ZrTiO4 in Cmmm, +1.5% [100]/[001] shear strain / HSE06 / computed smallest direct gap 3.796 eV [experiment: unstrained ZrTiO4 (alloy, Pbcn): band gap 3.65 eV (diffuse reflectance at room temperature)]